{"formula": "NaYPO₄F", "sg": "C2/m", "xc": "an estimate of Ce³⁺'s light (r2SCAN+U ΔSCF and a learned potential's force constants, scaled to measurement)", "estimated energy of Ce³⁺'s 5d-4f emission [eV]": 3.89}
{"formula": "gadolinium stannate", "sg": "Fd3̄m", "xc": "an estimate of Ce³⁺'s light (r2SCAN+U ΔSCF and a learned potential's force constants, scaled to measurement)", "estimated energy of Ce³⁺'s 5d-4f emission [eV]": 2.97}
{"formula": "CaBa₂TeO₆", "sg": "Fm3̄m", "xc": "an estimate of Ce³⁺'s light (r2SCAN+U ΔSCF and a learned potential's force constants, scaled to measurement)", "estimated energy of Ce³⁺'s 5d-4f emission [eV]": 3.12}
{"formula": "Gd3BiO4Br4", "sg": "Amm2", "xc": "an estimate of Ce³⁺'s light (r2SCAN+U ΔSCF and a learned potential's force constants, scaled to measurement)", "estimated energy of Ce³⁺'s 5d-4f emission [eV]": 3.12}
{"formula": "LaCs₃I₆", "sg": "P4₂/m", "xc": "an estimate of Ce³⁺'s light (r2SCAN+U ΔSCF and a learned potential's force constants, scaled to measurement)", "estimated energy of Ce³⁺'s 5d-4f emission [eV]": 3.08}
{"formula": "GdB2O4(OH)", "sg": "P21/c", "xc": "an estimate of Ce³⁺'s light (r2SCAN+U ΔSCF and a learned potential's force constants, scaled to measurement)", "estimated energy of Ce³⁺'s 5d-4f emission [eV]": 3.32}
{"formula": "MgCaS₂", "sg": "R3̄m", "xc": "an estimate of Ce³⁺'s light (PBEsol ΔSCF and a learned potential's force constants, scaled to measurement)", "estimated energy of Ce³⁺'s 5d-4f emission [eV]": 2.60}
{"formula": "tetragonal barium peroxide", "xc": "an estimate of Ce³⁺'s light (PBEsol ΔSCF and a learned potential's force constants, scaled to measurement)", "estimated energy of Ce³⁺'s 5d-4f emission [eV]": 2.73}
{"formula": "Y(SeO3)F", "sg": "P21/c", "xc": "an estimate of Ce³⁺'s light (r2SCAN+U ΔSCF and a learned potential's force constants, scaled to measurement)", "estimated energy of Ce³⁺'s 5d-4f emission [eV]": 3.54}
{"formula": "AlGd₃O₆", "sg": "Cmc2₁", "xc": "an estimate of Ce³⁺'s light (PBEsol ΔSCF and a learned potential's force constants, scaled to measurement)", "estimated energy of Ce³⁺'s 5d-4f emission [eV]": 2.74}
{"formula": "Ga₁₆Sr₈S₃₁", "sg": "P1", "xc": "an estimate of Ce³⁺'s light (r2SCAN+U ΔSCF and a learned potential's force constants, scaled to measurement)", "estimated energy of Ce³⁺'s 5d-4f emission [eV]": 2.45}
{"formula": "KGdC₂O₆", "sg": "C2/c", "xc": "an estimate of Ce³⁺'s light (PBEsol ΔSCF and a learned potential's force constants, scaled to measurement)", "estimated energy of Ce³⁺'s 5d-4f emission [eV]": 3.17}